{"compound": "tetragonal GeMoO4", "space_group": "I41md", "method": "r2SCAN+DMFT on the frontier bands at 600 K, paramagnetic", "gap of the paramagnet by DMFT on the frontier bands [eV]": 1.38, "lasting local moment by DMFT on the frontier bands [μB]": 2}
{"compound": "LiSiB", "space_group": "F-43m", "method": "r2SCAN meta-GGA", "shear modulus [GPa]": 143, "Young's modulus [GPa]": 308}
{"compound": "cubic ScGe", "space_group": "Fm-3m", "method": "r2SCAN meta-GGA", "formation energy [eV/atom]": -0.61}
{"compound": "cubic GeSi7", "space_group": "P-43m", "method": "r2SCAN meta-GGA", "formation energy [eV/atom]": 0.00}
{"compound": "Sc4Fe3Ga16", "space_group": "P4/mmm", "method": "r2SCAN meta-GGA", "volume [Å³/atom]": 16.3}
{"compound": "monoclinic Mn2Bi2O7", "space_group": "C2/m", "method": "r2SCAN+U", "formation energy [eV/atom]": -1.26}
{"compound": "tetragonal CoLaSb2", "space_group": "P4/nmm", "method": "r2SCAN meta-GGA", "volume [Å³/atom]": 24.8}
{"compound": "orthorhombic Al5As3Se3", "space_group": "Pmm2", "method": "HSE06 hybrid DFT", "computed least direct gap [eV]": 2.03}
{"compound": "hexagonal Mg3BN3", "space_group": "P63/mmc", "method": "derived from the RPA on the volume (on r2SCAN's orbitals)", "density by the RPA [g/cm³]": 2.41, "experimental value": "density 2.4 g/cm³ (hexagonal, Mg3BN3(I), low-pressure phase, calculated from lattice parameters)"}
{"compound": "tetragonal Sn3NiLa", "space_group": "I4mm", "method": "r2SCAN+rVV10", "density [g/cm³]": 7.73, "energy above competing phases [meV/atom]": 58, "cohesive energy [eV/atom]": 4.43, "states at Fermi level [per eV per atom]": 0.26}
{"compound": "cubic Mo2CaO4", "space_group": "Fd-3m", "method": "r2SCAN+U", "magnetic moment [μB/atom]": 0.00}
{"compound": "crednerite MnCuO2", "method": "r2SCAN meta-GGA", "shear modulus [GPa]": 45, "Young's modulus [GPa]": 121}
{"compound": "tetragonal Co2Na4K2O5", "space_group": "P42/mnm", "method": "r2SCAN+rVV10", "density [g/cm³]": 3.08, "energy above competing phases [meV/atom]": -13, "cohesive energy [eV/atom]": 3.77}
{"compound": "GaZrNbO6", "space_group": "P42nm", "method": "HSE06 hybrid DFT", "computed least direct gap [eV]": 3.77}
{"compound": "LaRh3B2", "space_group": "P6/mmm", "system": "compare: mixture", "method": "DFT-LDA", "volume in LDA [Å³ per atom]": 13.07, "formation energy in LDA [eV per atom]": -0.694, "experimental value": "volume 13.63 Å³/atom (diffraction)"}
{"compound": "hexagonal NiCo3", "space_group": "P63/mmc", "method": "r2SCAN meta-GGA", "formation energy [eV/atom]": -0.02}
{"compound": "trigonal SnTe5", "space_group": "P-3m1", "method": "HSE06 hybrid DFT", "computed band gap [eV]": 0.00}
{"compound": "beta-MoMgO4", "method": "G0W0 with the Bethe-Salpeter equation (from r2SCAN)", "computed optical gap by G0W0 and the Bethe-Salpeter equation [eV]": 4.19, "energy of the lowest direct exciton by G0W0 and the Bethe-Salpeter equation [eV]": 4.23, "computed binding energy of the exciton that the optical gap counts [eV]": 2.31, "experimental value": "optical gap 4.97 eV (the energy at which the edge's Urbach tails converge, from 100 to 500 K, by optical absorption, on a single crystal)"}
{"compound": "CdInAlTe4", "space_group": "I-4", "method": "r2SCAN meta-GGA", "shear modulus [GPa]": 16, "Young's modulus [GPa]": 40}
{"compound": "zinc-blende BeS", "space_group": "F-43m", "method": "AFQMC on the volume (with the RPA's size correction and r2SCAN+rVV10's curve)", "volume by AFQMC [Å³ per atom]": 14.34, "bulk modulus by AFQMC [GPa]": 102, "experimental value": "bulk modulus 105 GPa"}
{"compound": "tetragonal TiCa2O4", "space_group": "I4/mmm", "system": "(110)-oriented surface", "method": "r2SCAN meta-GGA", "ionization potential [eV]": 6.04}
{"compound": "Ti8O13", "space_group": "R-3", "method": "spin-polarised G₀W₀@HSE06", "margin from the conduction edge up to the lowest empty d level by G0W0 from HSE06 [eV]": 0.00}
{"compound": "defect chalcopyrite CdGa2Se4", "space_group": "I-4", "method": "r2SCAN+rVV10", "bulk modulus [GPa]": 41, "experimental value": "bulk modulus 41.5 GPa (experimental value quoted from Grzechnik et al.)"}
{"compound": "tetragonal MoY2O6", "space_group": "I-42m", "method": "r2SCAN meta-GGA", "shear modulus [GPa]": 38, "Young's modulus [GPa]": 103}
{"compound": "double perovskite MoZnSr2O6", "space_group": "I4/m", "method": "r2SCAN meta-GGA", "density [g/cm³]": 5.79, "energy above competing phases [meV/atom]": 2, "cohesive energy [eV/atom]": 5.35}
{"compound": "monoclinic FeNdGe2O7", "space_group": "P21/c", "method": "r2SCAN+U", "shear modulus [GPa]": 58, "Young's modulus [GPa]": 153}
{"compound": "Ti9O2N4", "space_group": "P-3c1", "system": "(11-23) surface", "method": "r2SCAN meta-GGA", "work function [eV]": 3.95}
{"compound": "monoclinic ThAg2Tl2Se4", "space_group": "C2/m", "method": "HSE06 hybrid DFT", "computed band gap [eV]": 1.63}
{"compound": "orthorhombic perovskite RhTbO3", "system": "(210)-oriented surface", "method": "r2SCAN+U", "surface energy [J/m2]": 2.06}
{"compound": "Tc2FeSi", "space_group": "Fm-3m", "method": "PBEsol+DMFT at 600 K with a fixed double counting", "magnetic ions' share of the states at the poorer edge of the gap by DMFT, taken as 0 if there is no gap or a wide band sets it [%]": 0.00, "mean lasting moment of the Fe atoms by DMFT [μB]": 2.23}
{"compound": "LaRu2Si2", "space_group": "I4/mmm", "system": "no spin", "method": "r2SCAN meta-GGA", "bulk modulus [GPa]": 126}
{"compound": "TlOH·H2O", "space_group": "Cmc21", "method": "rev-vdW-DF2", "volume [Å³/atom]": 11.7}